DFT results

Compound	Symmetry	Case	Method	Volume [Å³ per atom]	experiment
ZrOs	Pm-3m	-	AM05	17.0	volume = 17.37 Å³/atom (diffraction)
thallium bismuth telluride (TlBiTe$_{2}$)	No. 166	-	DFT-PBEsol	33.8	-
SrGaSiH	No. 156	(0001) biaxial strain, ε = +2.4%	DFT-PBEsol	18.5	unstrained SrGaSiH (P3m1): volume = 19.00 Å³/atom (diffraction)
α-germanium telluride	No. 160	(0001) biaxial strain, ε = -0.75%	DFT-r2SCAN	27.7	unstrained GeTe (Fm-3m): volume = 27.27 Å³/atom (diffraction)
hexagonal close-packed osmium	-	(0001) biaxial strain, ε = +1.6%	DFT-r2SCAN	14.3	unstrained Os (P63/mmc): volume = 13.99 Å³/atom (diffraction)
Ca$_{3}$CdO$_{4}$	No. 221	-	PET-OMAD-S (machine-learned potential)	13.4	-
Sc2InAlN4	R3m	-	DFT-PBE	11.1	-
PdRh$_{3}$	No. 221	-	PET-OMAD-S (machine-learned potential)	13.7	-
rock-salt SrTe	Fm-3m	-	PET-OMat-S (machine-learned potential)	38.0	-
GeSi3	Fmm2	+2% uniaxial strain along [100]	PET-OMat-S (machine-learned potential)	22.6	-
A-type lanthanum oxide	-	external pressure of 2 GPa	DFT (LDA)	15.3	La2O3 (Ia-3) at ambient pressure: volume = 18.62 Å³/atom (diffraction)
L12 TiPd$_{3}$	No. 221	-	vdW-DF-cx	14.5	volume = 13.94 Å³/atom (diffraction)